Calculated properties

According to r2SCAN+rVV10, anti-ThCr2Si2-type BiLa2O2 has an atomic volume of 23.3 Å³/atom.
According to r2SCAN, cubic Laves phase Co2Y in Fd-3m has a site magnetic moment (max.) of 1.47 μB, a J_s of 0.50 T, a modulus of the electron spin polarization P(E_F) of 75 % and an energy change from FM to the most stable non-FM ordering of 35 meV per magnetic atom. Experimentally, Co2Y (amorphous) has a saturation moment per atom of 1.07 μB (per Co atom, extrapolated to 0 K).
At the r2SCAN level, Zr2YB6(10-13) in P6/mmm shows a work function of 3.64 eV.
At the PBEsol level, LaSr3O4(210) in Pm-3m shows a specific surface energy of 0.88 J/m².
According to r2SCAN+U, MnLi3F6 in P1 has a ΔE_f of -3.02 eV per atom.
At the HSE06 level, Be2SiAs2Te in I-4m2 shows a calculated direct band gap of 1.62 eV and a calculated band gap with SOC of 1.25 eV.
According to r2SCAN, Zr7Sr2O16 in R-3 has a crystallographic density D_x of 5.57 g/cm3, a decomposition energy (negative if stable) of -5 meV atom⁻¹ and an energy of cohesion of 7.24 eV per atom.
According to r2SCAN, Ru2Zr3Y2 in C2/c (spin-orbit: if heavy) has a 300 K resistivity of 8-nm-wide square nanowires from r2SCAN, corrected for spin-orbit interaction where applicable of 203.7 μΩ cm.
According to r2SCAN+U, CaCuPt2O6 in Immm has an atomic volume of 11.1 Å³/atom.
At the r2SCAN, over all directions level, LaCrS3 in Pnma shows an average electron effective mass of 0.97 m_0.
According to r2SCAN+rVV10, TiSiSe in P4/nmm has a net magnetic moment μ of 0.00 μ_B/atom.
At the r2SCAN level, aluminum orthoborate in C2/c shows an atomic volume of 10.6 Å³/atom. As measured, AlBO3 (R-3c) has a volume of 7.91 Å³/atom (diffraction).